Simulation summary

r2SCAN gives GaB2Sb3 (P3m1) a volume of 21.4 Å³/atom.
MACE-MPA-0 (machine-learned potential) gives FeIr$_2$NbO$_8$ (Imm2) (remark: without LO-TO splitting) a highest zone-center phonon of 706 cm-1.
PET-OMAD-S (machine-learned potential) predicts that SrTaP$_2$I (Ima2) has a formation energy of -0.72 eV/atom.
PET-MAD-S 1.6 (machine-learned potential) predicts that InCuLi2As2 (R3m) (under 10 GPa) has a volume of 16.1 Å³/atom.
PBE gives ScFeAl$_2$O$_6$ (P-3m1) (remark: not the ground state) a magnetic moment of 0.50 μB/atom.
PBE+D3(BJ) gives NbWSe$_4$ (P-6m2) (biaxially strained by -3.6% in the (0001) plane) a lowest optical phonon at the zone centre (negative if imaginary) of 28.63 cm⁻¹.
LDA gives rock-salt KCl (Fm-3m) a theoretical smallest direct gap of 4.813 eV. Measurements on it find a band gap of 8.7 eV.
PBEsol gives ordered Sn$_{0.5}$Ge$_{0.5}$O$_2$ (Cmmm) (remark: doubtful: it includes the strain energy of another functional's geometry) a formation energy of -1.72 eV/atom.